DFT results

vdW-DF2 run on Ba2YCu4O8 (Y124) finished: isotropic modulus of rigidity = 32.1 GPa, E (polycrystalline average) = 86.4 GPa, aggregate Poisson's ratio = 0.344, elastic stiffness constant C11 = 203 GPa, elastic stiffness constant C12 = 65.0 GPa, elastic stiffness constant C13 = 94.2 GPa
r2SCAN+rVV10 run on tetragonal InAlP2 [I-42d] finished: ΔE_f = -0.54 eV per atom
LDA run on AuCu3-type TmIn3 finished: volume per atom = 22.4 Å^3/atom [measured: volume 23.72 Å³/atom (diffraction)]
optB88-vdW run on Th2S3 [Pnma] finished: ΔE_f = -2.12 eV per atom [measured: formation enthalpy -258.6 kcal/mol (298 K, solution calorimetry)]
r2SCAN run on Heusler Pd2HfAl finished: ΔE_f = -0.84 eV per atom
PBE0 run on pyrite-type MnTe2 [Pa-3] finished: ΔE_f = -0.53 eV per atom [measured: formation enthalpy -30 kcal/mol, or -0.434 eV/atom (298 K)]
PBE run on monoclinic Cu2GeS3 [Cc] finished: isotropic modulus of rigidity = 33.6 GPa, E (polycrystalline average) = 87.3 GPa, aggregate Poisson's ratio = 0.298, elastic stiffness constant C11 = 130 GPa, elastic stiffness constant C12 = 48.5 GPa, elastic stiffness constant C13 = 40.7 GPa
rVV10 run on Zn2PN3 [Cmc21] finished: volume per atom = 10.9 Å^3/atom
optB88-vdW run on monoclinic Bi3O4Cl [C2/c] finished: lattice parameter a = 19.387 Å, unit-cell parameter b = 5.720 Å, c-axis lattice parameter = 5.729 Å, lattice angle β = 106.98 °
rev-vdW-DF2 run on LiCa3OsO6 [R-3c] finished: volume per atom = 12.0 Å^3/atom [measured: volume 12.17 Å³/atom (290 K, diffraction)]
HSE06 run on Pd2MnSn [Fm-3m] finished: Mn spin moment = 4.42 μB [measured: ordered moment 4.2 μB (for Mn)]
vdW-DF-cx run on monoclinic TlAsSe2 [P2_1/c] finished: ΔE_f = -0.22 eV per atom
revPBE run on cubic HoIr [Pm-3m] (remark: 4f moments left out) finished: Ir spin moment = 0.00 μB
HSE06+D3 run on CsInTe2 [C2/c] (remark: it relaxed far from the starting structure) finished: volume per atom = 40.6 Å^3/atom [measured: volume 42.56 Å³/atom (293 K, diffraction)]
PBE0 run on tetragonal CsAuCl3 perovskite [I4/mmm] finished: calculated E_g = 2.57 eV
BEEF-vdW run on Ba [Im-3m] finished: isotropic modulus of rigidity = 5.71 GPa, E (polycrystalline average) = 14.1 GPa, aggregate Poisson's ratio = 0.233, elastic stiffness constant C11 = 11.9 GPa, elastic stiffness constant C12 = 7.2 GPa, elastic stiffness constant C13 = 7.2 GPa [measured: shear modulus 5 GPa, Young's modulus 12.4 GPa (BCC, 298 K), Poisson's ratio 0.28 (A2, 298 K), C11 12.6 GPa (single crystal), C12 8 GPa (single crystal)]
HSE06 run on rocksalt CdO finished: TO phonon frequency at Γ = 249 cm-1 [measured: zone-centre TO phonon 32.5 meV]
rev-vdW-DF2 run on orthorhombic Cs2ZnSn3Se8 [P2_12_12_1] finished: ΔE_f = -0.67 eV per atom
PBE+D3 run on cubic MnV2O4 (remark: D3 may have made this false) finished: bulk modulus = 172 GPa
r2SCAN0 run on rhombohedral Li2MoO4 [R-3] (remark: of the electrons alone, at long wavelengths) finished: optical index n = 1.63, linear birefringence = 0.00510
PBEsol run on wolframite NiWO4 finished: ΔE_f = -1.72 eV per atom [measured: formation enthalpy -1128 kJ/mol, or -1.9482 eV/atom (298 K)]
vdW-DF2 run on monoclinic Na2CdGe2Se6 [Cc] finished: ΔE_f = -0.61 eV per atom
r2SCAN run on rocksalt SrO [Fm-3m] finished: volume per atom = 17.1 Å^3/atom [measured: volume 17.18 Å³/atom (diffraction)]
rev-vdW-DF2 run on Ta2AlC MAX phase [P63/mmc] finished: ΔE_f = -0.56 eV per atom
vdW-DF2 run on orthorhombic NdFeO3 [Pnma] finished: volume per atom = 12.8 Å^3/atom [measured: volume 11.82 Å³/atom (293 K, diffraction)]
LAK run on monoclinic RbInS2 [C2/c], geometry optimized at the r²SCAN+rVV10 level finished: calculated direct gap E_g^dir = 3.04 eV
LAK run on A15 V3Ga [Pm-3n] finished: ΔE_f = -0.24 eV per atom
r2SCAN0 run on L21 Ni2HfSn finished: characteristic Debye temperature Θ = 323 K [measured: Debye temperature 280 K (Heusler)]
r2SCAN0 run on Ca2ZnSi2O7 [P-421m] finished: electronic dielectric constant = 2.68
HSE06 run on tetragonal AgAlTe2 [I-42d], geometry optimized at the r²SCAN+rVV10 level finished: calculated E_g = 2.12 eV [measured: band gap 2.27 eV (chalcopyrite, 300 K)]
r2SCAN0 run on monoclinic Zn2MoO4(TeO3) [P2_1] finished: ΔE_f = -1.68 eV per atom
r2SCAN+rVV10 run on orthorhombic Eu3Sb4S9 [Pnma] finished: ΔE_f = -1.15 eV per atom